Simulation summary

We ran r²SCAN with its own U and V on α-cobalt iodide in P-3m1, trigonal (on the r2SCAN+U+rVV10 structure) and found that its local spin moment on Co is 2.73 Bohr magnetons.
We ran LAK on YCo3B2 in P6/mmm, hexagonal and found that its local spin moment on Co is 1.01 Bohr magnetons.
We ran AM05 on L21 Co2MnGe and found that its local spin moment on Co is 1.03 Bohr magnetons and its local spin moment on Mn is 2.90 Bohr magnetons. Experimentally, it has an ordered moment of 0.93 μB (for Co, XMCD) and an ordered moment of 3.25 μB (for Mn, XMCD).
We ran BLYP on LuCoC2 in Amm2, orthorhombic and found that its local spin moment on Co is 0.00 Bohr magnetons.
We ran AM05 on rutile cobalt fluoride and found that its local spin moment on Co is 2.54 Bohr magnetons. In the lab, it shows an ordered moment of 2.57 μB (for Co, at a low temperature).
When Co2Al5 in P6_3/mmc, hexagonal is calculated with DFT-r2SCAN, the local spin moment on Co is 0.00 Bohr magnetons.
When L21 Co2MnSi is calculated with vdW-DF-cx, the local spin moment on Co is 1.07 Bohr magnetons and the local spin moment on Mn is 2.87 Bohr magnetons. In experiments on it, the ordered moment is 0.75 μB (Heusler, for Co) and the ordered moment is 3.57 μB (Heusler, for Mn).
We ran DFT-PBE on Heusler Co2MnSn and found that its local spin moment on Co is 1.00 Bohr magnetons and its local spin moment on Mn is 3.15 Bohr magnetons. Experiment gives Co2MnSn (Fm-3m) an ordered moment of 0.75 μB (L2_1, for Co) and an ordered moment of 3.6 μB (L2_1, for Mn).